Computed values

Crystal & Symmetry & Case & Method & Remark & Result & experimental value \\
\hline
MnPS₃ & C2/m, monoclinic & - & optB88-vdW & not the ground state & magnetic moment 1.00 μB/atom & - \\
rock-salt ScN & Fm-3m & +3% biaxial strain in the (111) plane, other dimensions held & GGA-PBE & - & calculated band gap 0.00 eV & unstrained ScN (Fm-3m): band gap 0.9 eV \\
ZnSe & P4/nmm, tetragonal & biaxially strained by -1.5% in the (001) plane & PBE+D3(BJ) & - & calculated band gap 1.64 eV & unstrained ZnSe (zincblende, F-43m): band gap 2.67 eV \\
ordered Hf₀.₂₅Ti₀.₇₅O₂ & C222, orthorhombic & biaxially strained by -1.5% in the (100) plane & CHGNet 0.3.0 (machine-learned potential) & - & energy relative to the unstrained cell 3.032 meV/atom; mean in-plane stress, positive in tension -2.620 GPa & - \\
B₇N₄P₃ & R3m, rhombohedral & biaxially strained by -1.5% in the (0001) plane & GGA-PBEsol & - & lattice constant a 2.799 Å; lattice constant c 49.64 Å; density 3.324 g/cm³; mean distance to the nearest neighbour 1.649 Å; shortest distance from P to its first shell of neighbours 1.806 Å; longest distance from P to its first shell of neighbours 1.976 Å & - \\
NaMgP & P63mc & +1.5% biaxial strain in the (0001) plane & GGA-PBEsol & - & energy relative to the unstrained cell 4.292 meV/atom; mean in-plane stress, positive in tension 1.727 GPa & - \\
In₂AlAs₃ & P3̄m1, trigonal & - & r²SCAN & - & density of states within about 0.2 eV of the Fermi level 0.475 states/eV per atom & - \\
Hf₃TiAl₂C₂ & P3̄m1, trigonal & ordered, space group P3̄m1, 0% unlike pairs & r2SCAN+rVV10 & doubtful: it includes the strain energy of another functional's geometry & formation energy -0.80 eV/atom & - \\
NbAu₇ & Im3̄m, cubic & - & r²SCAN & - & volume 17.7 Å³/atom & - \\
Zr₄CN₃ & Pm3̄m, cubic & - & LDA & - & Poisson's ratio (Hill average) 0.235; longitudinal speed of sound in a polycrystal 8.388 km/s; transverse speed of sound in a polycrystal 4.935 km/s; elastic Debye temperature 715.7 K & - \\
AlIn2GaO6 & R3 & -3% biaxial strain in the (0001) plane & MACE-MPA-0 (machine-learned potential) & - & energy relative to the unstrained cell 24.83 meV/atom; mean in-plane stress, positive in tension -12.21 GPa & - \\
ScNbCl₈ & P2, monoclinic & - & PBE+D3(BJ) & doubtful & electron effective mass 2.93 m_e & - \\
SiO2 & P42/mnm & on the lattice of GeO2 & GGA-PBE & doubtful & bulk modulus 66 GPa & unstrained SiO2 (amorphous): bulk modulus 36 GPa (293 K, vitreous silica aged at 1000 C) \\
ordered SnS₀.₇₅Se₀.₂₅ & R3̄m, rhombohedral & under 1.5 GPa & WC & - & volume 24.3 Å³/atom & - \\
Li₃Ag & Fm3̄m, cubic & biaxially strained by +2.4% in the (001) plane & MACE-MPA-0 (machine-learned potential) & - & volume 17.3 Å³/atom & - \\
BaSrZr₂O₆ & Fm3̄m, cubic & - & PET-OMAD-S (machine-learned potential) & - & volume 14.4 Å³/atom & - \\
polar orthorhombic HfO₂ & Pca2₁, orthorhombic & biaxially strained by +2% in the (001) plane & SevenNet-0 (machine-learned potential) & - & energy relative to the unstrained cell 11.26 meV/atom; mean in-plane stress, positive in tension 7.439 GPa & - \\
Mg3Sb2 & P-3m1 & - & LDA & doubtful: the gap is so narrow that the bands may be crossed or inverted & calculated band gap 0.02 eV & band gap 0.82 eV (0 K) \\
B2 ScCd & Pm3̄m, cubic & - & LDA & - & elastic constant C44 67.23 GPa; Poisson's ratio (Hill average) 0.312; longitudinal speed of sound in a polycrystal 4.586 km/s; transverse speed of sound in a polycrystal 2.399 km/s; elastic Debye temperature 293.1 K & - \\
LaLi₂AlO₄ & C2/m, monoclinic & under 10 GPa & GGA-PBE & - & electron effective mass 0.95 m_e & - \\
AlB3N4 & Pmm2 & - & HSE06@PBE & - & calculated band gap 3.93 eV & - \\
Ru₃Pt & Imm2, orthorhombic & biaxially strained by +0.75% in the (001) plane & GGA-PBE & - & density of states within about 0.2 eV of the Fermi level 1.170 states/eV per atom; mean Fermi velocity 3.677 10⁵ m/s; mean in-plane stress, positive in tension 4.176 GPa & - \\
guanajuatite (Bi₂Se₃) & - & - & HSE03 & - & calculated smallest direct gap 1.395 eV & Bi2Se3 (quintuple-layer structure, R-3m): band gap 0.3 eV (ARPES) \\
MgZn3O4 & P3m1 & - & GW (G0W0 from PBEsol) & - & calculated band gap 2.55 eV & Mg0.25Zn0.75O (alloy, wurtzite, P63mc): band gap 3.8 eV (film, 300 K, optical absorption) \\
ReSSe & P-3m1 & +3% biaxial strain in the (0001) plane & r2SCAN+rVV10 & - & density of states within about 0.2 eV of the Fermi level 1.061 states/eV per atom & - \\
SnGe3 & P-4m2 & Pmm2 order & WC & - & density of states within about 0.4 eV of the Fermi level 0.094 states/eV per atom & - \\
ScAlN2 & P4/mmm & - & GGA-PBEsol & - & elastic constant C33 405.0 GPa; elastic constant C44 201.4 GPa; Poisson's ratio (Hill average) 0.190; longitudinal speed of sound in a polycrystal 10.55 km/s; transverse speed of sound in a polycrystal 6.528 km/s; elastic Debye temperature 996.5 K & - \\
Ti₃VB₄ & Pm, monoclinic & - & r²SCAN & - & density of states within about 0.2 eV of the Fermi level 0.454 states/eV per atom & - \\
WSO₆ & P4mm, tetragonal & - & HSE06@PBE & - & calculated band gap 3.15 eV & - \\
CsSnI₃ & Pm3̄m, cubic & in the unit cell of CsSnBr₃ & r²SCAN & - & mean distance to the nearest neighbour 3.163 Å; mean distance from the I site to its 2 nearest neighbours 2.921 Å & - \\
Pt₆GeSi₂ & P6̄, hexagonal & +1% uniaxial strain parallel to [0001] & r²SCAN & - & mean transverse strain -0.369 % & - \\
rutile SnO2 & P42/mnm & - & rigid-ion Morse (force field) & - & elastic constant C44 125.5 GPa; Poisson's ratio (Hill average) 0.269; longitudinal speed of sound in a polycrystal 7.277 km/s; transverse speed of sound in a polycrystal 4.091 km/s; elastic Debye temperature 592.5 K & C44 103.1 GPa (single crystal, 300 K), Poisson's ratio 0.29 (single crystal, Voigt-Reuss-Hill average of ultrasonic elastic constants), longitudinal speed of sound 7.02 km/s (rutile), transverse speed of sound 3.75 km/s (rutile, polycrystal), Debye temperature 570 K \\